First-principles data

## InGaSbAs (space group Cm, monoclinic)
r2SCAN meta-GGA results
V/N: 28.7 Å3/atom

## Co2Cu3Ni3 (space group Pm)
r²SCAN+rVV10 results
net magnetization: 0.70 μ_B/atom

## NbS2 (space group R3m)
r²SCAN+D3(BJ) results
formation energy per atom: -1.26 eV atom⁻¹
observed: NbS2 (phase not stated): formation enthalpy -356 kJ/mol (298.15 K)

## SnPdTe<sub>3</sub>Se (space group P3m1, trigonal), -0.75% biaxial strain in the (0001) plane
vdW-DF2 results
theoretical electronic band gap: 0.00 eV

## rhombohedral BN, at 4.5 GPa
BEEF-vdW results
V/N: 8.4 Å3/atom
observed: BN (F-43m) at ambient pressure: volume 5.91 Å³/atom (diffraction)

## PbCd<sub>4</sub>Se<sub>5</sub> (space group Imm2, orthorhombic)
DFT-LDA results
remark: doubtful: it includes the strain energy of another functional's geometry
formation energy per atom: -0.44 eV atom⁻¹

## Mg3Pd4Ga2 (space group P-3m1), +2.4% biaxial strain in the (0001) plane
DFT (PBEsol) results
remark: doubtful
strain energy: 12.30 meV per atom

## Co8Fe4Si3Ge (space group Pm-3m)
r2SCAN meta-GGA results
formation energy per atom: -0.39 eV atom⁻¹

## IrCo<sub>4</sub>Ni<sub>2</sub> (space group R3m, rhombohedral), -1% biaxial strain in the (0001) plane
r2SCAN meta-GGA results
net magnetization: 1.33 μ_B/atom

## Co<sub>5</sub>Pd<sub>3</sub> (space group R3m, rhombohedral), no spin
DFT (PBEsol) results
V/N: 11.8 Å3/atom

## AuCl<sub>3</sub> (space group P2<sub>1</sub>/c, monoclinic), at 1 GPa
evGW0@r²SCAN results
theoretical lowest direct bandgap: 3.449 eV

## VFeIrNi (space group Pmmm, orthorhombic)
r2SCAN meta-GGA results
remark: doubtful
N(E) within ~0.2 eV of E<sub>F</sub>: 0.484 states/eV per atom
average band velocity magnitude at E<sub>F</sub>: 3.741 10⁵ m/s
spin polarisation near the Fermi level: -65.40 %
largest local spin magnetic moment μ<sub>spin</sub>: 2.795 μB

## Cd₅SSeTe₃ (space group R3m), R3m ordered phase, 14% dissimilar pairs
r2SCAN meta-GGA results
V/N: 31.9 Å3/atom

## Cs<sub>2</sub>ZnSi (space group Cmcm, orthorhombic), -3% biaxial strain in the (001) plane, other dimensions held
DFT (PBEsol) results
CBM effective mass: 0.53 m_0

## TaNbC2 (space group Pm)
PET-MAD-S 1.6 (machine-learned potential) results
transverse wave speed c<sub>T</sub> in a polycrystalline solid: 3.397 km/s
Θ<sub>D</sub> (elastic): 502.8 K

## W3As4 (space group I4/mmm)
DFT (PBEsol) results
lowest zone-center optical phonon frequency (negative if imaginary): 50.11 1/cm

## SrAuO<sub>2</sub> (space group P4/mmm, tetragonal)
DFT (PBEsol) results
formation energy per atom: -1.51 eV atom⁻¹

## AgSnBi (space group P4<sub>2</sub>/mmc, tetragonal)
HSE06 hybrid DFT results
remark: doubtful: it includes the strain energy of another functional's geometry
energy relative to the ordered F-43m structure: -14.20 meV per atom

## AuAg8 (space group I4/mmm), +1% biaxial strain in the (001) plane
PET-MAD-S 1.6 (machine-learned potential) results
V/N: 17.6 Å3/atom

## Hf2C (space group P-3m1)
r²SCAN+D3(BJ)-ATM results
N(E) within ~0.2 eV of E<sub>F</sub>: 0.610 states/eV per atom
average band velocity magnitude at E<sub>F</sub>: 3.661 10⁵ m/s

## LaAlSe<sub>3</sub> (space group Pm-3m, cubic)
SevenNet-l3i5 (machine-learned potential) results
Voigt–Reuss–Hill shear modulus: 38.31 GPa
isotropic Young's modulus in the Voigt–Reuss–Hill (VRH) scheme: 98.49 GPa
single-crystal elastic constant C11: 143.9 GPa
single-crystal elastic constant C12: 42.86 GPa
single-crystal elastic constant C44: 31.79 GPa
polycrystalline Poisson's ratio ν (Hill average): 0.285

## BaSiP<sub>2</sub>O<sub>8</sub> (space group C2/m, monoclinic), -2.4% biaxial strain in the (001) plane, other dimensions held
HSE06 hybrid DFT results
mean NN distance: 1.630 Å
min. Ba–1NN distance: 2.691 Å
distance from Ba to its farthest first-shell neighbor: 2.925 Å

## Ca<sub>3</sub>W<sub>2</sub>N<sub>6</sub> (space group I4/mmm, tetragonal), -1% biaxial strain in the (001) plane
HSE06 hybrid DFT results
theoretical electronic band gap: 0.00 eV

## SnGeS3 (space group P-31m)
rev-vdW-DF2 results
formation energy per atom: -0.41 eV atom⁻¹

## La<sub>2</sub>Zr<sub>2</sub>S<sub>7</sub> (space group Fd-3m, cubic)
SevenNet-l3i5 (machine-learned potential) results
remark: without LO-TO splitting
highest phonon wavenumber at q = 0 (without LO–TO splitting): 386 1/cm

## CBr2Se4 (space group Pna21)
DSH results
theoretical electronic band gap: 2.97 eV

## NiAs-type IrSn (space group P6<sub>3</sub>/mmc, hexagonal)
HSE06 hybrid DFT results
theoretical electronic band gap: 0.00 eV

## Cd₃SSeTe (space group #44)
BLYP+D3(BJ) results
CBM effective mass: 0.07 m_0

## WVS₂Se₂ (space group #156)
r²SCAN+rVV10 results
density ρ: 6.716 g/cc
mean NN distance: 2.449 Å
unit-cell edge length a: 3.252 Å
unit-cell parameter c: 12.33 Å
mean V-site bond distance (CN = 6): 2.357 Å

## ZrCoGe (space group Pnma), +2% uniaxial strain along [010]
DFT (PBEsol) results
V/N: 15.1 Å3/atom

## CsPbBr<sub>3</sub> (space group I4/mcm, tetragonal)
PBE0-1/3 results
theoretical electronic band gap: 3.58 eV

## CrMoF<sub>6</sub> (space group R-3, rhombohedral)
DFT (PBEsol) results
formation energy per atom: -2.40 eV atom⁻¹